Crystal; Space group; Method; Result; measured
tetragonal Si2H6Se; #96; r²SCAN+rVV10; atomic volume 14.1 A^3/atom; volume 14.95 Å³/atom (diffraction)
monoclinic RbHgAsSe3; #11; r²SCAN+rVV10; "per-atom electron population of the occupied Rb(4p) states 6.0; centre of gravity of the occupied Rb 4p states with respect to the top of the valence band -10.86 eV; per-atom electron population of the occupied Hg(5d) states 10; centre of gravity of the occupied Hg 5d states with respect to the top of the valence band -6.49 eV; per-atom electron population of the occupied As(4s) states 1.9; centre of gravity of the occupied As 4s states with respect to the top of the valence band -9.99 eV"; -
orthorhombic V3W; #63; DFT-r2SCAN; "per-atom electron population of the occupied V(3d) states 3.9; EF-referenced center of mass of the occupied V 3d partial DOS -1.50 eV; per-atom electron population of the occupied W(5d) states 5.1; EF-referenced center of mass of the occupied W 5d partial DOS -2.19 eV"; -
Y3Pt4Ga2; C2/m; DFT-r2SCAN; "shortest Pt–Ga bond length 2.55 angstrom; shortest Y–Pt bond length 2.81 angstrom"; -